Computed values

compound & space group & system & theory & remark & formation enthalpy [eV atom⁻¹] & lab value \\
\hline
In2TeSe & R3m & - & PBEsol+D3(BJ) & doubtful: it includes the strain energy of another functional's geometry & -0.29 & - \\
K2TaNbO6 & R3m & - & DFT-PBEsol & - & -2.67 & - \\
Zr$_{4}$O$_{4}$Te$_{3}$S & No. 146 & - & MACE-MPA-0 (machine-learned potential) & - & -2.16 & - \\
NiCuAl$_{3}$ & No. 156 & - & DFT-PBEsol & - & -0.44 & - \\
Rb$_{4}$PtPdC$_{4}$ & No. 164 & - & revPBE & doubtful: it includes the strain energy of another functional's geometry & -0.12 & - \\
SbTaO$_{4}$ & No. 52 & - & DFT-r2SCAN & doubtful: it includes the strain energy of another functional's geometry & -2.46 & - \\
ScInGa$_{2}$O$_{6}$ & No. 146 & - & DFT (LDA) & doubtful: it includes the strain energy of another functional's geometry & -2.51 & - \\
ordered In$_{0.25}$Al$_{0.25}$Ga$_{0.5}$As$_{0.75}$Sb$_{0.25}$ & No. 8 & - & DFT-PBE & doubtful: it includes the strain energy of another functional's geometry & -0.26 & - \\
ZnO & - & - & DFT (LDA) & doubtful: it includes the strain energy of another functional's geometry & -1.62 & formation enthalpy -348 kJ/mol (298 K) \\
ordered Ba$_{0.5}$Sr$_{0.25}$Ca$_{0.25}$TiO$_{3}$ & No. 139 & - & DFT-r2SCAN & - & -3.41 & - \\
NaYS$_{2}$ & No. 166 & - & DFT-r2SCAN & - & -2.17 & - \\
Hg2ZnTe3 & Imm2 & - & PET-OMat-S (machine-learned potential) & - & -0.26 & - \\
MgHgZnTe$_{3}$ & No. 156 & - & PET-OMat-S (machine-learned potential) & - & -0.48 & - \\
Nb$_{4}$CrN$_{5}$ & No. 139 & - & DFT-r2SCAN & not the ground state; doubtful: it includes the strain energy of another functional's geometry & -1.07 & - \\
ordered Sn$_{0.5}$Si$_{0.5}$O$_{2}$ & No. 3 & - & DFT-PBEsol & - & -2.08 & - \\
Zr$_{4}$H$_{7}$O & No. 215 & - & DFT-PBE & - & -0.90 & - \\
Ti$_{8}$AlVC$_{3}$N$_{3}$ & No. 156 & - & DFT-PBE & - & -1.07 & - \\
CrMoCN & P3m1 & - & DFT (LDA) & doubtful: it includes the strain energy of another functional's geometry & -0.45 & - \\
YInO$_{3}$ & No. 155 & - & DFT-PBEsol & - & -2.63 & - \\
SnPt$_{3}$S$_{2}$Se$_{6}$ & No. 156 & - & r2SCAN+D3(BJ) & - & -0.46 & - \\
ordered Mg$_{0.25}$Cd$_{0.25}$Zn$_{0.5}$Se$_{0.25}$Te$_{0.75}$ & No. 6 & - & r2SCAN+rVV10 & doubtful: it includes the strain energy of another functional's geometry & -0.69 & - \\
FePt$_{2}$Ni & No. 123 & - & DFT-PBE & - & -0.18 & - \\
TiAg & No. 129 & - & optB86b-vdW & doubtful: it includes the strain energy of another functional's geometry & -0.06 & formation enthalpy -3.199 kJ/mol, or -0.01658 eV/atom (powder, direct synthesis calorimetry) \\
CrSiTe$_{3}$ & - & two-dimensional (2D) nanosheet & WC & doubtful: it includes the strain energy of another functional's geometry & -0.11 & - \\
thortveitite-type In$_{2}$Ge$_{2}$O$_{7}$ & - & - & DFT-r2SCAN & - & -1.84 & - \\
Na4SiGeO6 & Cm & - & AM05 & - & -2.05 & - \\
KP$_{2}$ & No. 227 & - & DFT-PBE & doubtful & 0.11 & - \\
PtAs$_{2}$ & No. 205 & - & DFT-PBEsol & - & -0.55 & formation enthalpy -176 kJ/mol (give or take 0.051, at 298 K, from decomposition pressures by torsion effusion) \\
ordered Hf$_{0.25}$Zr$_{0.75}$S$_{3}$ & - & two-dimensional (2D) nanosheet & vdW-DF2 & doubtful: it includes the strain energy of another functional's geometry & -1.32 & - \\
Zr$_{3}$CN & No. 148 & - & DFT-PBE & doubtful: it includes the strain energy of another functional's geometry & -1.15 & - \\
In$_{5}$GaAs$_{5}$P & No. 6 & - & MACE-MPA-0+D3(BJ) (machine-learned potential) & - & -0.20 & - \\
ordered Zr$_{0.75}$Ti$_{0.25}$Ga$_{0.25}$Al$_{0.75}$ & No. 6 & - & DFT-PBE & - & -0.44 & - \\